Calculated properties

| compound | space group | system | method | remark | result | expt. |
|---|---|---|---|---|---|---|
| NdPO4 | P21/c | - | HSE06+D3 | - | heat of formation -3.21 eV per atom | formation enthalpy -1965 kJ/mol (monazite, powder, 298.15 K, high temperature drop solution calorimetry) |
| BaY2ZnO5 | Pnma | - | B3LYP | - | calculated minimum direct band gap 5.15 eV | - |
| YCd4O(BO3)3 | Cm | structure relaxed at the r²SCAN level | CAM-B3LYP | - | calculated energy gap 6.92 eV | - |
| sillenite Bi12GeO20 | - | - | vdW-DF-cx | - | polycrystalline shear modulus G 35.4 GPa; aggregate Young's modulus 89.7 GPa; isotropic transverse contraction ratio 0.265; elastic constant C11 131 GPa; elastic constant C12 30.3 GPa; elastic constant C13 30.3 GPa | shear modulus 34.95 GPa (cubic, single crystal, 295 K, Hill average of single-crystal constants, adiabatic, resonance), Young's modulus 82 GPa, Poisson's ratio 0.28, C11 128 GPa (single crystal, constant electric field), C12 30.5 GPa (single crystal, 300 K) |
| tetragonal BaTiO3 | P4mm | - | BEEF-vdW | - | heat of formation -3.15 eV per atom | formation enthalpy -1659.8 kJ/mol, or -3.4405 eV/atom (298 K) |
| Ti3GeC2 MAX phase | - | - | vdW-DF2 | - | total magnetic moment per atom 0.00 μB per atom | - |
| K2Ca(CO3)2 | R-3m | - | BEEF-vdW | - | polycrystalline shear modulus G 21.6 GPa; aggregate Young's modulus 55.6 GPa; isotropic transverse contraction ratio 0.287; elastic constant C11 110 GPa; elastic constant C12 33.4 GPa; elastic constant C13 23.8 GPa | - |
| delafossite PdCrO2 | - | - | HSE06 hybrid DFT | in its own antiferromagnetic order | total magnetic moment per atom 0.00 μB per atom | - |
| body-centered cubic K | - | - | DFT (PBEsol) | - | unit-cell parameter a 5.213 Å | a = 5.23 Å |
| K3SmAs2S8 | C2/c | - | optB88-vdW | - | unit-cell parameter a 10.394 Å; b-axis lattice constant 18.688 Å; unit-cell parameter c 8.765 Å; β 116.30 ° | - |
| monoclinic TaNi3 | - | - | revPBE+D3 | - | cell volume per atom 11.8 Å^3/atom | TaNi3 (Pmmn): volume 12.22 Å³/atom (diffraction) |
| PtS | P4_2/mmc | structure relaxed at the r²SCAN level | r2SCAN0 | - | calculated minimum direct band gap 2.72 eV | band gap 0.64 eV (tetragonal, B17, polycrystal, thermal gap, p-type) |
| FeSO4 | Pnma | - | revPBE | - | unit-cell parameter a 8.861 Å; b-axis lattice constant 7.056 Å; unit-cell parameter c 4.948 Å | a = 8.704, b = 6.801, c = 4.787 Å (293 K, diffraction, on the paper's own axes) |
| c-Zr3N4 | I-43d | structure relaxed at the r²SCAN level | G₀W₀@r2SCAN | - | calculated energy gap 1.47 eV | band gap 1.6 eV (cubic Th3P4 type, direct; spectroscopy combined with theory, soft X-ray spectroscopy) |
| Ba5In4Te4S7 | Imm2 | - | HSEsol | - | calculated energy gap 2.05 eV | band gap 2.13 eV (optical absorption edge) |
| rock-salt EuS | - | - | r2SCANh | the same as without the splitting, since it is a metal in r²SCANh | highest phonon frequency as q → 0 including the nonanalytic term 179 cm^-1 | zone-centre LO phonon 266.5 cm⁻¹ (cubic, IR measurement) |